cubic Ag$_3$VSe$_4$ (#215) / DFT-HSE06 / volumetric mass density: 4.704 g/cm³ / mean nearest-neighbour distance: 2.445 Å / lattice parameter a: 6.247 Å / average distance between Ag and its 4 nearest neighbours: 2.608 Å
orthorhombic TaNb$_3$Co$_8$ (#44) / DFT-PBEsol / volumetric mass density: 10.53 g/cm³ / mean nearest-neighbour distance: 2.472 Å / lattice parameter a: 4.705 Å / b-axis length: 15.31 Å / c-axis length: 8.151 Å / average distance between Ta and its 16 nearest neighbours: 2.785 Å
trigonal Nb$_6$Si$_3$S$_3$Te$_2$Se (#157) / r²SCAN+D3(BJ) / volumetric mass density: 5.824 g/cm³ / mean nearest-neighbour distance: 2.553 Å / lattice parameter a: 6.187 Å / c-axis length: 9.221 Å / average distance between Te and its 3 nearest neighbours: 2.835 Å / average distance between Se and its 3 nearest neighbours: 2.639 Å
orthorhombic Li$_4$TaNbV$_2$S$_8$ (#44) / DFT-r2SCAN / volumetric mass density: 4.539 g/cm³ / mean nearest-neighbour distance: 2.459 Å / lattice parameter a: 3.308 Å / b-axis length: 25.49 Å / c-axis length: 5.728 Å / average distance between Nb and its 6 nearest neighbours: 2.488 Å
monoclinic Mo$_3$PtSe$_2$S$_2$Te$_4$ (#8) / DFT-r2SCAN / volumetric mass density: 7.215 g/cm³ / mean nearest-neighbour distance: 2.514 Å / lattice parameter a: 12.51 Å / b-axis length: 7.246 Å / c-axis length: 7.452 Å / interaxial angle β in the conventional cell: 124.1 °
ZnCdAs2O7 (P1) / DFT-r2SCAN / volumetric mass density: 5.215 g/cm³ / mean nearest-neighbour distance: 1.773 Å / lattice parameter a: 4.796 Å / b-axis length: 5.544 Å / c-axis length: 5.545 Å / average distance between Zn and its 5 nearest neighbours: 2.094 Å
monoclinic Cu$_2$Ga$_4$P$_2$SeS$_3$ (#5) / DFT-HSE06 / volumetric mass density: 4.459 g/cm³ / mean nearest-neighbour distance: 2.334 Å / lattice parameter a: 5.400 Å / b-axis length: 16.43 Å / c-axis length: 5.400 Å / interaxial angle β in the conventional cell: 90.28 °
tetragonal Li$_4$NpO$_5$ (#87) / DFT-PBEsol / volumetric mass density: 5.901 g/cm³ / mean nearest-neighbour distance: 2.021 Å / lattice parameter a: 6.648 Å / c-axis length: 4.391 Å / average distance between Li and its 6 nearest neighbours: 2.156 Å [experimental value: a = 6.698, c = 4.415 Å (298 K, powder X-ray diffraction)]
Au2CuAg5 (I4/mmm) / DFT-r2SCAN / volumetric mass density: 12.42 g/cm³ / mean nearest-neighbour distance: 2.853 Å / lattice parameter a: 5.706 Å / c-axis length: 8.188 Å / average distance between Cu and its 12 nearest neighbours: 2.867 Å / average distance between Ag and its 12 nearest neighbours: 2.867 Å
triclinic Rh$_4$Al$_9$In$_3$ (#1) / DFT-PBEsol / volumetric mass density: 6.157 g/cm³ / mean nearest-neighbour distance: 2.551 Å / lattice parameter a: 4.787 Å / b-axis length: 7.081 Å / c-axis length: 7.951 Å / average distance between In and its 12 nearest neighbours: 2.926 Å
orthorhombic Ni$_2$Al (#62) / DFT-r2SCAN / volumetric mass density: 7.120 g/cm³ / mean nearest-neighbour distance: 2.416 Å / lattice parameter a: 4.938 Å / b-axis length: 3.723 Å / c-axis length: 7.325 Å / average distance between Ni and its 13 nearest neighbours: 2.566 Å
Sc4Rh8TlInAl2 (I4/mmm) / DFT-r2SCAN / volumetric mass density: 9.116 g/cm³ / mean nearest-neighbour distance: 2.702 Å / lattice parameter a: 6.279 Å / c-axis length: 12.72 Å / average distance between In and its 8 nearest neighbours: 2.763 Å / average distance between Tl and its 8 nearest neighbours: 2.799 Å